Task: estimate the r2SCAN result for liberite (BeLi$_2$SiO$_4$).
Answer: ion-clamped dielectric constant (r²SCAN) 2.67

Q: What does r2SCAN give for Pb2MgWO6 (Pnma)?
A: The ion-clamped dielectric constant (r²SCAN) is 5.42.

Task: estimate the r2SCAN result for Li$_2$SiO$_3$ (Cmc2$_1$).
Answer: ion-clamped dielectric constant (r²SCAN) 2.56

Task: estimate the r2SCAN result for CdAl2Te4 (I-42m).
Answer: ion-clamped dielectric constant (r²SCAN) 7.46

Q: What does r2SCAN give for InBiBa$_2$O$_6$ (C2/m)?
A: The ion-clamped dielectric constant (r²SCAN) is 5.53.

Task: estimate the r2SCAN result for α-ThSiO$_4$.
Answer: ion-clamped dielectric constant (r²SCAN) 3.51

Task: estimate the r2SCAN result for La$_2$BaO$_2$F$_4$ (P$\bar{3}$m1).
Answer: ion-clamped dielectric constant (r²SCAN) 2.99

Task: estimate the r2SCAN result for LiAl$_3$O$_8$B$_2$ (P2$_1$/m).
Answer: ion-clamped dielectric constant (r²SCAN) 2.90

Task: estimate the r2SCAN result for Ag2BeCl4 (Fd-3m).
Answer: ion-clamped dielectric constant (r²SCAN) 3.64

Q: What does r2SCAN give for Pb$_2$TlCl$_2$F$_5$ (C2/m)?
A: The ion-clamped dielectric constant (r²SCAN) is 4.10.

Q: What does r2SCAN give for claudetite II (As$_2$O$_3$)?
A: The ion-clamped dielectric constant (r²SCAN) is 3.57.

Task: estimate the r2SCAN result for RbAlMo2O8 (R-3).
Answer: ion-clamped dielectric constant (r²SCAN) 2.95

Task: estimate the r2SCAN result for Al$_2$MgO$_4$ spinel (Fd$\bar{3}$m).
Answer: ion-clamped dielectric constant (r²SCAN) 2.90
In the lab, it shows an electronic permittivity of 3 (square of refractive index).

Q: What does r2SCAN give for Ca2Sb2O7 (Fd-3m)?
A: The ion-clamped dielectric constant (r²SCAN) is 3.91.

Task: estimate the r2SCAN result for AlCsSiO$_4$ (F$\bar{4}$3m).
Answer: ion-clamped dielectric constant (r²SCAN) 2.48

Q: What does r2SCAN give for defect chalcopyrite Ga$_2$MgSe$_4$?
A: The ion-clamped dielectric constant (r²SCAN) is 6.03.

Q: What does r2SCAN give for CsBrF (I4/mmm)?
A: The ion-clamped dielectric constant (r²SCAN) is 2.76.

Task: estimate the r2SCAN result for CuLiO$_2$ (Cmme).
Answer: ion-clamped dielectric constant (r²SCAN) 6.08

Q: What does r2SCAN give for orthorhombic MgKCl$_3$?
A: The ion-clamped dielectric constant (r²SCAN) is 2.69.

Task: estimate the r2SCAN result for spinel ZnGa2O4 (Fd-3m).
Answer: ion-clamped dielectric constant (r²SCAN) 3.85
In the lab, it shows an electronic permittivity of 3.78 (single crystal, infrared ellipsometry).

Task: estimate the r2SCAN result for Hf$_2$La$_2$O$_7$ pyrochlore.
Answer: ion-clamped dielectric constant (r²SCAN) 4.31

Q: What does r2SCAN give for CuAu-ordered InCuTe$_2$ (P$\bar{4}$m2)?
A: The ion-clamped dielectric constant (r²SCAN) is 11.88.
When InCuTe2 (I-42d) is measured, the electronic permittivity is 9.3.

Q: What does r2SCAN give for Mo$_3$O$_2$S$_6$ (P321)?
A: The ion-clamped dielectric constant (r²SCAN) is 9.78.

Q: What does r2SCAN give for MgGaCl3 (R-3)?
A: The ion-clamped dielectric constant (r²SCAN) is 3.39.

Q: What does r2SCAN give for AuCsF$_6$ (R$\bar{3}$)?
A: The ion-clamped dielectric constant (r²SCAN) is 2.43.

Q: What does r2SCAN give for CuAu-ordered CuAlSe2 (P-4m2)?
A: The ion-clamped dielectric constant (r²SCAN) is 6.80.
Experiment gives CuAlSe2 (chalcopyrite, I-42d) an electronic permittivity of 6.3 (from refractive index squared).

Task: estimate the r2SCAN result for vaterite-type YBO$_3$ (C2/c).
Answer: ion-clamped dielectric constant (r²SCAN) 3.34

Task: estimate the r2SCAN result for anti-CdCl2-type Cs$_2$O.
Answer: ion-clamped dielectric constant (r²SCAN) 4.10

Q: What does r2SCAN give for CdI2-type GeI$_2$?
A: The ion-clamped dielectric constant (r²SCAN) is 7.13.

Task: estimate the r2SCAN result for VRbO$_3$ (Pbcm).
Answer: ion-clamped dielectric constant (r²SCAN) 3.08

Q: What does r2SCAN give for demicheleite-(Cl) (BiSCl)?
A: The ion-clamped dielectric constant (r²SCAN) is 7.44.

Q: What does r2SCAN give for Cd$_4$MgCl$_{10}$ (R$\bar{3}$m)?
A: The ion-clamped dielectric constant (r²SCAN) is 3.17.